First-principles data

formula  symmetry  case  theory  result  observed
Zr4Li  C2/m, monoclinic  -  DFT-r2SCAN  cell length a 11.26 Å; unit-cell parameter b 3.273 Å; cell length c 7.906 Å; mass density 5.721 g/cm³; nearest-neighbor distance averaged over all atoms 2.901 Å; β (conventional cell) 132.2 deg  -
Ag2GeS3  Cmc2_1, orthorhombic  ε_[010] = -2.4%, uniaxial  optB86b-vdW  calculated bandgap 0.59 eV  Ag2GeS3 (Cmc21): optical gap = 2.04 eV (extrapolated as for an indirect gap, at an unstated temperature, by diffuse reflectance, on a polycrystalline sample)
Ga6Se3S2  R-3m, rhombohedral  -  DFT-PBEsol  calculated bandgap 0.00 eV  -
nickel disulfide  P6_3mc, hexagonal  -  r²SCAN+D3(BJ)  density of states within about 0.2 eV of the Fermi energy 0.307 states/eV per atom  -
CoSb2-type iridium pernitride  -  under biaxial strain of -0.75% in the (100) plane  DFT-PBEsol  CBM effective mass 1.49 m₀  -
Ni4Pd3  I4/mmm  -  BEEF-vdW  density of states within about 0.2 eV of the Fermi energy 1.370 states/eV per atom; DOS spin polarization near E_F -71.90 %; largest local spin magnetic moment μ_spin 0.763 Bohr magnetons  -
Sn3P4  P-43m  +1.6% biaxial strain in the (111) plane, other dimensions held  DD-RSH-CAM  absorption edge at α = 10 μm⁻¹ 1.895 eV; reflectivity R(λ = 589 nm) 39.53 %; n(589 nm) 4.229; k (589 nm) 0.795; n(193 nm) 1.362; k (193 nm) 2.590  -
URhSn5  P4/mmm, tetragonal  -  DFT (LDA)  net magnetization 0.31 μB per atom  -
ordered In0.5Al0.5Cl3  C2, monoclinic  -  rev-vdW-DF2  k (193 nm) 0.402  -
FeNiSn  F-43m, cubic  -  PBEsol+SOC  largest local spin magnetic moment μ_spin 2.902 Bohr magnetons; largest magnitude of the atomic orbital moment μ_L 0.098 Bohr magnetons  -
ordered In0.8Ga0.2As  I-4, tetragonal  -  DFT-r2SCAN  calculated direct gap E_g,dir 0.209 eV  In0.8Ga0.2As (alloy, zinc blende, F-43m): band gap = 0.55 eV (film, 77 K, photoluminescence)
CsSnSbBr6  P312, trigonal  -  vdW-DF-cx  hole effective mass (harmonic mean over directions) 3.379 m₀  -
Ti3Mo5  Imm2, orthorhombic  -  DFT-HSE06  ΔE_f -0.05 eV/atom  -
Ti5W4Al  P4/mmm, tetragonal  -  EAM (force field)  frequency of the lowest Γ-point optical mode (negative values denote imaginary frequencies) 56.34 cm-1  -
LiCd2InSe4  I-42m  -1.5% biaxial strain in the (001) plane  DFT-HSE06  calculated bandgap 2.07 eV  -
Ta2Ru5Co  P4/mmm, tetragonal  under biaxial strain of +1.5% in the (100) plane  PET-OMat-S (machine-learned potential)  cell volume per atom 14.5 Å^3/atom  -